Simulation summary

SnGe3O4 (space group Pm) by SevenNet-l3i5 (machine-learned potential) (remark: doubtful: it includes the strain energy of another functional's geometry) => ΔHf -1.1 eV/atom
Si3GeP4SeO (space group P1) by mBJ (remark: doubtful) => directionally averaged hole effective mass (harmonic mean) 0.333 m₀
wurtzite AlSb (space group P63mc), (0001) plane strained biaxially by -2.4% by PBE => mean atomic volume 29 A^3/atom [measured: unstrained AlSb (F-43m): volume = 28.86 Å³/atom (diffraction)]
GdCu9Sn4 (space group I4/mcm) by PBE+U => net spin moment 0.5 μB per atom
MgZnRh4O8 (space group F-43m) by PBEsol => mean atomic volume 11 A^3/atom
Ga3AlAs4 (space group P3m1), +3.6% uniaxial deformation along [0001] by rev-vdW-DF2 => strain energy Es 11.57 meV per atom, applied uniaxial stress (σ > 0 for tension) 4.199 GPa
WMoS2Se2 (space group P-6m2) by SCAN => directionally averaged hole effective mass (harmonic mean) 0.725 m₀
BN, two-dimensional structure, uniaxial strain εxx = -2.4%, x ∥ shortest lattice vector by r²SCAN (remark: without LO-TO splitting) => highest-frequency Γ mode without LO–TO splitting 1440 cm-1